First-principles data

compound	symmetry	method	remark	magnetic moment [μB per atom]	expt.
barium gallium germanide (Ba3Ga2Ge2)	Immm	DFT (r2SCAN)	-	0.0	-
MgKBO3	P213	r²SCANh	-	0.0	-
Ga2GeSe	I-42d	HSEsol	-	0.0	-
gallium aluminum telluride (GaAl2Te3)	C2/m	r²SCAN+D4	-	0.0	-
strontium tungsten oxide (Sr5W3O14)	Cc	hybrid DFT (HSE06)	-	0.0	-
SrErZn4 intermetallic	P6/mmm	DFT (r2SCAN)	4f moments left out	0.0	-
LiZnAsO4·H2O	Pna21	r²SCANh	-	0.0	-
Fe5Co24 intermetallic	I-43m	DFT (r2SCAN)	-	2.0	-
barium zinc antimonide (Ba3Zn2Sb4)	C2/m	r²SCAN+rVV10	-	0.0	-
InSbSe	Pm	DFT (r2SCAN)	-	0.0	-
lanthanum tungsten oxide (La3WO7)	Pnma	hybrid DFT (HSE06)	-	0.1	-
KSn	I41/acd	DFT (r2SCAN)	-	0.0	-
D019 GaFe3	P63/mmc	DFT (r2SCAN)	-	1.8	-
Er3Rh3Ga8 intermetallic	Immm	DFT (r2SCAN)	4f moments left out	0.0	-
Li2US3	C2/m	DFT (r2SCAN)	the magnetic order is undecided	0.3	-
calcium chromium carbide (CaCr4C4)	I4/m	DFT (r2SCAN)	-	0.3	-
Ag5Au4Zn2 intermetallic	P2/m	DFT (r2SCAN)	-	0.0	-
Sr2Ga2O5	Pbca	r²SCANh	-	0.0	-
gallium aluminum oxide (GaAl3O6)	R3	r²SCAN+U	-	0.0	-
LiOH·H2O	C2/m	DFT (r2SCAN)	-	0.0	-
potassium indium selenide (KInSe2)	I-42d	HSE06+D3	-	0.0	-
magnesium cadmium zinc telluride (MgCdZn2Te4)	I-4	DFT (r2SCAN)	-	0.0	-
Sr8Cu3In4N5	Immm	DFT (r2SCAN)	-	0.0	-
InSe3	P1	DFT (r2SCAN)	-	0.0	-
ZnAlAsS	Pca21	r²SCANh	-	0.0	-
GdPd3 intermetallic	Pm-3m	DFT (r2SCAN)	the magnetic order is undecided	0.0	saturation moment per atom 1.75 μB (cubic AuCu3 type, 1.8 K, isothermal magnetisation)
barium tin sulfide (BaSn3S4)	Pm	DFT (r2SCAN)	-	0.0	-
Er2O2(CN2)	P-3m1	optB86b-vdW	4f moments left out	0.0	-
SmSnBi intermetallic	Cmcm	r²SCAN+rVV10	4f moments left out	0.0	-
Na2MgSnTe4	I-42m	r²SCAN+rVV10	-	0.0	-
SrTiTeO6	P312	DFT (r2SCAN)	-	0.0	-
sodium aluminum selenide (NaAlSe2)	I-42d	r²SCAN+rVV10	-	0.0	-